Formula & Space group & Case & Functional & Net magnetic moment [μB per atom] & experimental value \\
\hline
Fe₂PtNi₉ & P4/mmm & under biaxial strain of +2% in the (001) plane & PBEsol & 0.95 & - \\
Fe₂RhPd₃Ni₂ & Pmmm & - & PBEsol & 1.17 & - \\
NiAg₉ & P6̄m2 & - & LAK & 0.06 & - \\
NaCoO₂ (sodium cobalt oxide) & Pmmn & +1% uniaxial deformation along [001] & PBE & 0.50 & - \\
Co₆Pd₁₄Sb₇ & R3̄ & - & PBE & 0.27 & - \\
WTi₃O₈ & C222 & under biaxial strain of +3% in the (010) plane & PW91 & 0.08 & - \\
CsNiHfF7 & Cmcm & - & r2SCAN & 0.20 & - \\
Fe2CoPd & P4/mmm & -1.5% biaxial strain in the (001) plane & PBE & 1.92 & - \\
manganese metagermanate ilmenite & - & - & HSE03 & 0.00 & - \\
Mn₆O₅F₇ & C2 & - & r2SCAN & 1.39 & - \\
FeB (iron monoboride) & I4₁/amd & in the MoB lattice & rev-vdW-DF2 & 1.06 & unstrained FeB (Pnma): saturation moment per atom 0.549 μB (powder, magnetometry) \\
CuCo₂Ni & P4/mmm & - & PBEsol & 0.97 & - \\